{"compound": "Li2BaP2", "space_group": "I4/mmm", "method": "vdW-DF-C09", "cell volume per atom [Å3/atom]": 19.6}
{"compound": "Au2Cu", "space_group": "#139", "method": "TM", "cell volume per atom [Å3/atom]": 15.2}
{"compound": "CaRh2GaSi", "space_group": "#107", "system": "at 15 GPa", "method": "LAK", "cell volume per atom [Å3/atom]": 16.2}
{"compound": "Nb6Mo", "space_group": "#12", "method": "GFN1-xTB (tight binding)", "cell volume per atom [Å3/atom]": 18.5}
{"compound": "Zr2NbIr2", "space_group": "#71", "method": "vdW-DF2", "cell volume per atom [Å3/atom]": 20.6}
{"compound": "GaAl3AsSb3", "space_group": "Amm2", "system": "at 4 GPa", "method": "PBEsol", "cell volume per atom [Å3/atom]": 25.8}
{"compound": "LaPd2Au", "space_group": "#123", "method": "PBEsol", "cell volume per atom [Å3/atom]": 18.8}
{"compound": "Ta6AlSi", "space_group": "Pm-3", "method": "MACE-MPA-0 (machine-learned potential)", "cell volume per atom [Å3/atom]": 16.7}
{"compound": "B4PAsSb2", "space_group": "#38", "system": "(010)-plane biaxial strain: +0.75%", "method": "PBEsol", "cell volume per atom [Å3/atom]": 15.3}
{"compound": "RbTlHfF6", "space_group": "#149", "method": "PET-MAD-S 1.6 (machine-learned potential)", "cell volume per atom [Å3/atom]": 21.0}
{"compound": "SrCaO2", "space_group": "#115", "method": "MS-B86bl", "cell volume per atom [Å3/atom]": 20.5}
{"compound": "ZrW2B2", "space_group": "#139", "method": "TM", "cell volume per atom [Å3/atom]": 13.0}
{"compound": "Ba2BiSbO6", "space_group": "#148", "method": "AM05", "cell volume per atom [Å3/atom]": 16.0, "measured": "volume = 15.66 Å³/atom (diffraction)"}
{"compound": "Li2YO6I", "space_group": "#148", "system": "at 8 GPa", "method": "r²SCAN", "cell volume per atom [Å3/atom]": 10.9}
{"compound": "Pt2Pd3", "space_group": "I4/mmm", "system": "+1.5% biaxial strain in the (110) plane", "method": "r²SCAN", "cell volume per atom [Å3/atom]": 15.1}
{"compound": "Fe2Zn2OSe3", "space_group": "#21", "method": "HSE06", "cell volume per atom [Å3/atom]": 20.0}
{"compound": "tetragonal BaPbO3", "space_group": "I4/mcm", "system": "+1% biaxial strain in the (100) plane", "method": "MACE-MPA-0 (machine-learned potential)", "cell volume per atom [Å3/atom]": 16.6, "measured": "unstrained BaPbO3 (C2/m): volume = 15.47 Å³/atom (diffraction)"}
{"compound": "Cs6Au4BrCl", "space_group": "#139", "method": "r²SCAN", "cell volume per atom [Å3/atom]": 38.8}
{"compound": "LaNi2Ge2", "space_group": "#139", "method": "PBEsol", "cell volume per atom [Å3/atom]": 16.9}
{"compound": "2H-tungsten telluride", "system": "-0.8% uniaxial strain parallel to [0001]", "method": "vdW-DF-cx", "cell volume per atom [Å3/atom]": 24.9}
{"compound": "CoNiZnSn", "space_group": "#216", "method": "HSE12s", "remark": "doubtful", "cell volume per atom [Å3/atom]": 14.3}
{"compound": "Nb2Pd", "space_group": "#69", "method": "PBEsol", "cell volume per atom [Å3/atom]": 16.4}
{"compound": "CaNi4O8", "space_group": "#166", "system": "-0.5% uniaxial strain parallel to [0001]", "method": "HSE06", "cell volume per atom [Å3/atom]": 11.8}
{"compound": "Rb3NaAuICl2", "space_group": "#6", "method": "PET-OMAD-S (machine-learned potential)", "cell volume per atom [Å3/atom]": 35.9}
{"compound": "anatase hafnia", "system": "at 6 GPa", "method": "r²SCAN-L", "cell volume per atom [Å3/atom]": 13.5, "measured": "HfO2 (P21/c) at ambient pressure: volume = 11.53 Å³/atom (diffraction)"}
{"compound": "KSnAs", "space_group": "#156", "method": "PBEsol", "cell volume per atom [Å3/atom]": 31.0, "measured": "KSnAs (P63mc): volume = 31.13 Å³/atom (diffraction)"}
{"compound": "AgAlSiS4", "space_group": "#82", "system": "(001)-plane biaxial strain: +1%", "method": "PBEsol", "cell volume per atom [Å3/atom]": 21.5}
{"compound": "InGaBi2", "space_group": "#156", "method": "AM05", "cell volume per atom [Å3/atom]": 35.3}
{"compound": "zinc aluminum telluride (ZnAl2Te4)", "space_group": "#227", "method": "PET-MAD-S 1.6 (machine-learned potential)", "cell volume per atom [Å3/atom]": 27.5}
{"compound": "TiSe2", "space_group": "Fd-3m", "method": "CHGNet 0.3.0 (machine-learned potential)", "cell volume per atom [Å3/atom]": 23.3, "measured": "TiSe2 (P-3m1): volume = 21.80 Å³/atom (diffraction)"}
{"compound": "K2Li2HfSe4", "space_group": "#12", "method": "HSE06", "cell volume per atom [Å3/atom]": 24.4}
{"compound": "Ti5VAl2C4", "space_group": "#164", "method": "HSE06", "cell volume per atom [Å3/atom]": 12.2}